Calculated properties

r2SCAN+D3(BJ) gives vanadyl phosphate in P4/nmm a calculated direct gap Eg,dir of 1.991 eV.
HSE06 gives RbKNaAs in P63mc a calculated direct gap Eg,dir of 0.653 eV.
LDA predicts that IGZO in R3m (pressure: 10 GPa) has a calculated direct gap Eg,dir of 1.492 eV. As measured, InGaZnO4 (R-3m) at ambient pressure has a band gap of 3.27 eV (powder, optical gap).
GW (G0W0 from HSE06) predicts that CsGaSe2-mC16 in C2/c (on the lattice of CsAlSe2) has a calculated direct gap Eg,dir of 4.447 eV.
PBEsol predicts that Rb3Al2GaBi3H3 in R3 has a calculated direct gap Eg,dir of 0.321 eV.
DD-RSH-CAM gives Al5P4As in I-4m2 (pressure: 1 GPa) a calculated direct gap Eg,dir of 2.515 eV.
r2SCAN gives LiZrRhSn in F-43m (-0.75% biaxial strain in the (001) plane) a calculated direct gap Eg,dir of 2.004 eV.
DD-r2SCANH predicts that CuBiW2O8 in P1 ((001) biaxial strain, ε = +0.5%) has a calculated direct gap Eg,dir of 2.558 eV. Experimentally, unstrained CuBiW2O8 (P1) has a smallest direct gap of 1.91 eV (powder, UV-visible absorption).
LDA predicts that aluminum monosulfide in R-3m (using the GaS cell parameters) has a calculated direct gap Eg,dir of 2.316 eV.
HSE06 gives LaAlSeS in Pm a calculated direct gap Eg,dir of 1.372 eV.
HSE06 predicts that Pb3CdTe4 in C2/m has a calculated direct gap Eg,dir of 1.436 eV.
MN15-L gives SrAl2Te4 in P4/nbm ((110) biaxial strain, ε = -2%) a calculated direct gap Eg,dir of 1.849 eV.
MS2 gives Tl3ClBr2 in P-3m1 a calculated direct gap Eg,dir of 2.455 eV.
SCAN predicts that ScAuTe2 in R-3m has a calculated direct gap Eg,dir of 1.012 eV.
LDA gives LiCuGa2Se2S2 in C2 (+2.4% (010) biaxial strain, out-of-plane dimension fixed) a calculated direct gap Eg,dir of 0.994 eV.
HSE06 predicts that Sr4SSe3 in Pmmm has a calculated direct gap Eg,dir of 3.147 eV.